First-principles data

Calculations on rock-salt aluminum nitride (uniaxial strain ∥ [110]: -1%) with HSE12 yield a calculated smallest direct gap of 8.047 eV, a hole mass (harmonic mean over directions) of 0.562 m_e, an energy relative to the unstrained cell of 1.616 meV/atom and a uniaxial stress, positive in tension of -6.331 GPa. Experiment gives AlN (F-43m) a smallest direct gap of 5.93 eV (film, spectroscopic ellipsometry).

Calculations on ordered Pt3Te0.5Se3.5 [Cm] with r2SCAN+rVV10 yield a calculated band gap of 0.00 eV.

With Stillinger-Weber (force field), we obtain for ordered ZnSe0.2Te0.8 [I-4m2] (remark: without LO-TO splitting) a highest zone-center phonon of 304 cm-1.

With WC, we obtain for Al4CuNi [P3m1] ((10-10) biaxial strain, ε = -3%) a density of states within about 0.2 eV of the Fermi level of 0.336 states/eV per atom.

With r²SCAN, we obtain for ordered ScSi1.25Ge0.75 [Cm] a mean distance from the Sc site to its 10 nearest neighbours of 2.852 Å.

Calculations on MnTaVGe [F-43m] (constrained to the VCrMnGe lattice) with PBEsol+SOC yield a magnetic moment of 0.00 μB/atom.

With N12, we obtain for WAu3Ni [C2/c] a density of states within about 0.2 eV of the Fermi level of 0.715 states/eV per atom.

With HSE, we obtain for GaIn2Zr3 [P4/mmm] (uniaxial strain ∥ [100]: -0.75%) a volume of 20.7 Å³/atom.

With MS0, we obtain for ordered Si0.5Ge0.5C [P3m1] (at 4 gigapascals) an electron effective mass of 0.39 m_e.

Calculations on C4H3N3 [Pc] (uniaxial [001] strain of +4.5%, laterally clamped) with rVV10 yield an electron effective mass of 3.50 m_e.

With SevenNet-l3i5 (machine-learned potential), we obtain for SrTiSb [I4/mmm] (remark: doubtful: it relaxed to a cell whose proportions differ from the given one's by over 8%) a bulk modulus of 39 GPa.

With EV93, we obtain for MnSr2Ge2OS6 [P-421m] (ferromagnetic) a magnetic moment of 0.42 μB/atom.